Computed values

silicon diselenide [P3221, #154]
functional: r2SCAN
calculated energy gap: 2.03 eV
observed: SiSe2 (phase not stated): band gap = 2.4 eV

AgAu2 [I4/mmm, #139]
functional: HSE06
calculated energy gap: 0.00 eV

CuPtY2 [Amm2, #38]
functional: HSE06
calculated energy gap: 0.00 eV

lanthanum oxide [R-3, #148]
functional: vdW-DF
calculated energy gap: 3.72 eV
observed: La2O3 (P-3m1): band gap = 5.5 eV

NiCo [Pm-3m, #221]
functional: HSE06
calculated energy gap: 0.00 eV

hcp gallium [P63/mmc, #194]
functional: AM05
calculated energy gap: 0.00 eV
observed: Ga (Cmce): band gap = 0 eV (a metal, no gap)

HgB2C8N8 [P-3m1, #164]
functional: PBEsol0
calculated energy gap: 7.15 eV

ZnPt2ScLa [I-4m2, #119], under biaxial strain of -1.5% in the (001) plane
functional: r2SCAN+SOC
calculated energy gap: 0.00 eV

Ba2PI [R-3m, #166]
functional: HSE06
calculated energy gap: 1.89 eV

SrCu3O4 [Cmmm], -1% uniaxial strain along [010]
functional: HSE06
remark: doubtful
calculated energy gap: 2.67 eV

MgSiS3 [R-3]
functional: r2SCAN+D3(BJ)-ATM
calculated energy gap: 1.96 eV

RuNbAs [F-43m, #216], same cell size and shape as NbRuSb
functional: LDA
calculated energy gap: 0.34 eV

B2Al4AsSb5 [P3m1], +4.5% shear strain between [0001] and [1-100]
functional: M06-HF
calculated energy gap: 4.75 eV

LaH2I [P-3m1], +5.4% shear strain between [11-20] and [0001]
functional: HSE06+D3
calculated energy gap: 3.00 eV

ordered Cs0.5Rb0.5LaO2 [P-6m2, #187], biaxially strained by +3% in the (0001) plane, cell otherwise fixed
functional: HSE06
calculated energy gap: 4.42 eV

InSrS2Cl [C2/m, #12], same cell size and shape as SrBiS2Cl
functional: WC
calculated energy gap: 1.18 eV

In2CuAsSe2 [I-4m2, #119]
functional: B3PW91
calculated energy gap: 0.59 eV

Cu4LiRh [F-43m, #216]
functional: HISS
calculated energy gap: 0.00 eV

PbSnSr3Li4N6 [Cm, #8], same cell size and shape as Li4Sr3SnGeN6
functional: DD-r2SCANH
calculated energy gap: 2.74 eV

AlPt2Ge [Pmc21, #26]
functional: HSE06
calculated energy gap: 0.00 eV

ZnAg5 [Pmmm, #47]
functional: PBEsol
calculated energy gap: 0.00 eV

ordered Hf0.5Zr0.5RhP [R3m, #160]
functional: evGW0@r2SCAN
calculated energy gap: 1.63 eV

InB5P6 [R3]
functional: HSE06
calculated energy gap: 1.72 eV

ordered MgSe0.5Te0.5 [R-3m, #166]
functional: HSE06
calculated energy gap: 1.14 eV

c-zirconium(IV) nitride
functional: HSE06
calculated energy gap: 1.56 eV
observed: band gap = 1.6 eV (cubic (c-Zr3N4))

Ca2NF [R-3m]
functional: mTASK
calculated energy gap: 3.97 eV

Sn3WS3Se5 [P3m1, #156]
functional: HSE03
calculated energy gap: 0.00 eV

MgSnP2 [I-42d]
functional: r2SCAN+D3(BJ)-ATM
calculated energy gap: 1.83 eV

Zn2AgBO4 [I-42m, #121]
functional: WC
calculated energy gap: 0.47 eV

fluorine [Fmmm, #69], under 1 GPa pressure
functional: r2SCAN-L
calculated energy gap: 2.95 eV

MgS [P42/mnm], -1% biaxial strain in the (110) plane
functional: mBJ
calculated energy gap: 5.12 eV

Cu3Au [I4/mmm, #139]
functional: HSE06
calculated energy gap: 0.00 eV
observed: Cu3Au (Fm-3m): band gap = 0 eV (a metal, no gap)